crystal & symmetry & system & functional & remark & result & measured \\
\hline
tetragonal GaNbO$_6$Pb$_2$ & P4/mmm, #123 & - & MACE-MPA-0 (machine-learned potential) & - & c$_{44}$ 65.25 GPa; Poisson's ratio (Hill) 0.301; longitudinal sound velocity v$_l$ (polycrystalline) 5.526 km s⁻¹; transverse sound velocity v$_t$ of the polycrystalline aggregate 2.948 km s⁻¹; Debye temperature from elastic constants 414.8 K & - \\
tetragonal AlNb$_2$ & I4/mmm, #139 & keeping the Nb$_2$In lattice & SevenNet-0 (machine-learned potential) & - & lowest ω$_{opt}$(Γ) (< 0 if imaginary) 107.2 1/cm & - \\
tetragonal CsHI$_2$ & I4/mcm, #140 & - & PBEsol & - & hole effective mass (harmonic mean over directions) 0.821 m₀; polycrystalline shear modulus in the Voigt-Reuss-Hill approximation 4.33 GPa; Young's modulus (Voigt–Reuss–Hill average) 11.22 GPa; c$_{11}$ 15.27 GPa; c$_{12}$ 8.21 GPa & - \\
cubic Ba$_2$IrO$_6$Zn & Fm$\bar{3}$m, #225 & under 3 GPa pressure & HSE06 & not the ground state & unit-cell parameter a 8.031 angstrom; density ρ 8.056 g/cm^3; mean nearest-neighbour distance 2.119 angstrom; shortest Ir–neighbor distance in the first coordination shell 1.916 angstrom; maximum distance from Ir to its first-shell neighbors 1.916 angstrom; (V − V$_0$)/V$_0$ -2.053 % & - \\
Y6AlGaN2 & Fm-3m & +6.75% shear strain between [110] and [001] & PET-OMat-S (machine-learned potential) & - & lowest ω$_{opt}$(Γ) (< 0 if imaginary) 40.95 1/cm & - \\
tetragonal CuPS$_3$ & P4$_2$/mnm, #136 & under 6 GPa pressure & HSE06 & - & calculated lowest direct bandgap 2.304 eV & CuPS3 (P42/mnm) at ambient pressure: band gap 2.2 eV (298 K, UV-vis diffuse reflectance) \\
Cu2FeI4 & I-42m & - & HSE06 & doubtful & calculated energy band gap 2.60 eV & - \\
monoclinic AsBiTe$_3$ & P2$_1$/m, #11 & - & MVS & - & calculated energy band gap 0.79 eV & - \\